formula  space group  system  functional  remark  mean atomic volume [Å^3/atom]  expt.
MgCu2SiSSe3  Cm  -  PET-MAD-S 1.6 (machine-learned potential)  -  21.1  -
RbNa2Au3BiSb  R3m  -  SevenNet-0 (machine-learned potential)  -  28.5  -
Li2SiSe3  Cc, no. 9  -  DFT (LDA)  -  21.8  -
Mg2PdAl  P6_3/mmc, no. 194  -  HISS  -  18.0  -
Li3MgRu4Zn4  Cm, no. 8  -  PET-OMat-S (machine-learned potential)  -  13.8  -
PrFeSiGe  Amm2, no. 38  -  MACE-MPA-0 (machine-learned potential)  -  18.4  -
K2CeAg2S4  C2/m, no. 12  -1.5% uniaxial strain along [001]  PET-OMat-S+D3(BJ) (machine-learned potential)  -  23.5  -
BaLaGe2  Cmcm, no. 63  -  PET-OMat-S (machine-learned potential)  -  30.5  -
Mg3Cu4Sn  I4/mmm, no. 139  -  DFT (LDA)  -  15.0  -
MgAu2Ga  Fm-3m, no. 225  -  WC  -  17.1  MgAu2Ga (P63/mmc): volume = 17.91 Å³/atom (297 K, diffraction)
Cu3AsS4  P-43m, no. 215  -0.8% biaxial strain in the (001) plane  DFT-PBEsol  -  17.8  unstrained Cu3AsS4 (Pmn21): volume = 18.46 Å³/atom (diffraction)
PtZn7Ni  Fmm2, no. 42  -  DFT-HSE06  -  14.0  -
Mn2RuAuSb2  P-4m2, no. 115  -  PET-OMat-S (machine-learned potential)  -  20.2  -
BaZnSn3  I4mm, no. 107  -  DFT-r2SCAN  -  28.7  -
hafnium tungstate  P-3m1, no. 164  -  PET-OMAD-S+D3(BJ) (machine-learned potential)  -  15.7  -
cubic BaPbO3  Pm-3m  -  MACE-MPA-0 (machine-learned potential)  -  16.5  BaPbO3 (C2/m): volume = 15.47 Å³/atom (diffraction)
Co3Al3Si  R-3m, no. 166  -  DFT-PBEsol  -  12.3  -
BaAl4  I4/mmm  -  PBEsol+D3  -  22.6  -
CsCuF4  P4/mmm, no. 123  -  DFT-PBEsol  -  15.6  -
CaYSe2  R-3m, no. 166  +1.5% biaxial strain in the (0001) plane  DFT-r2SCAN  -  25.2  -
Cd2Zn5S7  R3m, no. 160  -  PET-OMat-S (machine-learned potential)  -  21.8  -
MoFeIr2  Pmmm, no. 47  -  TM  not the ground state  13.8  -
Hf4CoNi3Ge4  I-42m, no. 121  -2% biaxial strain in the (001) plane  DFT-PBEsol  -  14.7  -
Cu6Ge  R-3m, no. 166  at 4 GPa  DFT-r2SCAN  -  11.7  -
Ag2CdSiS3Te  Cm, no. 8  +2.4% biaxial strain in the (001) plane  PET-MAD-S 1.6 (machine-learned potential)  -  24.4  -
NbVMo4  P2_1/m, no. 11  +2.4% biaxial strain in the (001) plane  DFT-r2SCAN  -  16.0  -
Ni3O4  Cmmm  +3% biaxial strain in the (001) plane  PET-OMAD-S (machine-learned potential)  -  9.6  -
lanthanum orthophosphate  I4_1/a, no. 88  -  MACE-MPA-0 (machine-learned potential)  -  12.6  LaPO4 (P21/c): volume = 12.66 Å³/atom (diffraction)
TaNb5C3Se6  Cm, no. 8  -  BEEF-vdW  -  18.6  -
Ta2Ru  C2/m, no. 12  -2.4% uniaxial strain along [100]  PET-OMat-S (machine-learned potential)  -  16.7  -
TaPt3Se8  C2/m, no. 12  -  r2SCAN+D3(BJ)  -  22.2  -
WMoS4  Pmmn, no. 59  -  GFN1-xTB (tight binding)  doubtful: it relaxed to a cell whose proportions differ from the given one's by over 8%  17.3  -